compound  symmetry  case  method  atomic volume [Å^3/atom]  measured
hexagonal Zr-Pt-Ni-Zn compound Zr3PtNi2Zn3  P-62m, No. 189  -  PET-OMat-S (machine-learned potential)  16.4  -
tetragonal MgAu2SiTe4  I-4, No. 82  -  TPSSh  30.7  -
SrLaAu2Sn2  C2/m  -  DFT (PBEsol)  26.1  -
rhombohedral AlGa4Sb2As3  R3m, No. 160  -  DFT (r2SCAN)  25.3  -
cubic strontium calcium gold antimonide SrCaAuSb  F-43m, No. 216  -  DFT (PBEsol)  27.3  -
rhombohedral Sc2AsSe  R-3m, No. 166  -  DFT (PBEsol)  19.8  -
Cu3O  P6322  -  vdW-DF-C09  11.1  -
cubic Ir-Cu-Al compound Ir2CuAl  Fm-3m, No. 225  -  MS0  12.9  -
V2Ir3Mg  P4/mmm  -  TM  14.1  -
tetragonal Ca4Sr2Ba2Si3Ge  I4mm, No. 107  -  PET-OMAD-S (machine-learned potential)  31.5  -
trigonal Li-Zn compound Li2Zn3  P-3m1, No. 164  -  r2SCAN+SOC  15.7  -
inverse perovskite SnSr3O  -  -2.4% (001) biaxial strain  DFT (PBEsol)  25.5  -
tetragonal gallium aluminum nitride GaAlN2  P4/nmm, No. 129  +1.6% (001) biaxial strain  DFT (r2SCAN)  9.0  -
tetragonal potassium sodium lithium sulfide K2NaLiS2  P-4m2, No. 115  -  PET-MAD-S 1.6 (machine-learned potential)  23.8  -
Co2C  Pnnm  +1.2% uniaxial strain along [100]  MACE-MPA-0 (machine-learned potential)  9.2  unstrained Co2C (Pnnm): volume 9.38 Å³/atom (diffraction)
VMoC2  R3m  -  mBEEF  9.6  -
trigonal cesium lithium indium chloride Cs2LiInCl6  P-3m1, No. 164  +0.75% strain applied along the [1-100] axis  DFT (PBEsol)  28.2  unstrained Cs2LiInCl6 (R-3m): volume 28.02 Å³/atom (diffraction)
tetragonal Mg-Mo-Cu compound MgMoCu2  P4/mmm, No. 123  -  DFT (PBEsol)  13.9  -
tetragonal lanthanum copper nitride LaCuN  P4/nmm, No. 129  -  HISS  17.3  -
HfZrTa2Ge2  I4mm  +1% uniaxial strain along [110]  MACE-MPA-0 (machine-learned potential)  18.7  -
hexagonal zinc monosulfide (ZnS)  P63mc, No. 186  +0.5% strain applied along the [1-100] axis  r2SCAN+D3(BJ)-ATM  19.4  unstrained ZnS (16-layer polytype, P63mc): volume 19.78 Å³/atom (diffraction)
orthorhombic Nb-Ru compound Nb11Ru  Immm, No. 71  -  vdW-DF3-opt1  17.2  -
cubic Mg-Hg-Pb compound Mg2HgPb  Fm-3m, No. 225  -  DFT (r2SCAN)  23.0  -
InGa3As2Sb2  Amm2  at 4 GPa  MS0  25.6  -